Calculated properties

Within r2SCANh, Pb3Mg3(TeO6)(PO4)2 in P321 is found to have a calculated minimum direct band gap of 4.84 eV, a calculated band gap including spin-orbit coupling of 4.38 eV, a density of 5.77 g/cm^3 and a decomposition energy ΔE_d (compound minus competing phases) of -9 meV per atom. As measured, it has a band gap of 4.96 eV (trigonal) and a density of 5.763 g/cm³ (trigonal, X-ray density, X-ray diffraction).
mercury zinc oxide (HgZnO₂) in #166 was studied in HSE06, where its calculated minimum direct band gap equals 2.48 eV, its calculated band gap including spin-orbit coupling equals 2.43 eV, its density equals 9.06 g/cm^3 and its decomposition energy ΔE_d (compound minus competing phases) equals 90 meV per atom.
Within HSE06, silver thiocyanate in #160 is found to have a calculated minimum direct band gap of 3.74 eV, a calculated band gap including spin-orbit coupling of 3.34 eV, a density of 2.91 g/cm^3 and a decomposition energy ΔE_d (compound minus competing phases) of 278 meV per atom. As measured, AgSCN (C2/c) has a band gap of 3.4 eV (powder, nanostructure, diffuse reflectance). As measured, AgSCN (C2/c) has a density of 3.746 g/cm³.
Within r²SCAN, calcium bismuth oxide (CaBi₂O₆) in #162 is found to have a calculated minimum direct band gap of 1.83 eV.
Within HSE06, copper germanium sulfide in #36 is found to have a calculated minimum direct band gap of 1.65 eV, a calculated band gap including spin-orbit coupling of 1.64 eV, a density of 4.39 g/cm^3 and a decomposition energy ΔE_d (compound minus competing phases) of 5 meV per atom. In experiments on Cu2GeS3 (Cc), the band gap is 1.59 eV (exciton photoluminescence) and the band gap is 1.65 eV (powder, 295 K, quantum-efficiency edge). In experiments on Cu2GeS3 (cubic, F-43m), the density is 4.36 g/cm³ (X-ray density, X-ray diffraction).
Within HSE06, lithium samarium sulfide (LiSmS₂) in #166 (remark: 4f levels left out) is found to have a calculated minimum direct band gap of 3.66 eV.
Within HSE06, cesium magnesium iodide (Cs₄MgI₆) in #229 is found to have a calculated minimum direct band gap of 4.45 eV and a calculated band gap including spin-orbit coupling of 4.10 eV.
Within r2SCAN+U, CaMnB₂O₅ in #14 is found to have a calculated minimum direct band gap of 3.96 eV.
Within HSE06, MnSc2O4 in Fd-3m is found to have a calculated minimum direct band gap of 4.48 eV, a density of 4.03 g/cm^3 and a decomposition energy ΔE_d (compound minus competing phases) of 1 meV per atom.
hafnium molybdate in #12 was studied in HSE06, where its calculated minimum direct band gap equals 4.56 eV and its calculated band gap including spin-orbit coupling equals 4.42 eV.
Within r2SCANh, monoclinic rubidium molybdate is found to have a calculated minimum direct band gap of 5.96 eV, a calculated band gap including spin-orbit coupling of 5.82 eV, a density of 3.89 g/cm^3 and a decomposition energy ΔE_d (compound minus competing phases) of -158 meV per atom. When it is measured, the density is 3.85 g/cm³.
Within HSE06, barium lutetium copper oxide (Ba₂LuCuO₄) in #123 is found to have a calculated minimum direct band gap of 3.38 eV and a calculated band gap including spin-orbit coupling of 3.12 eV.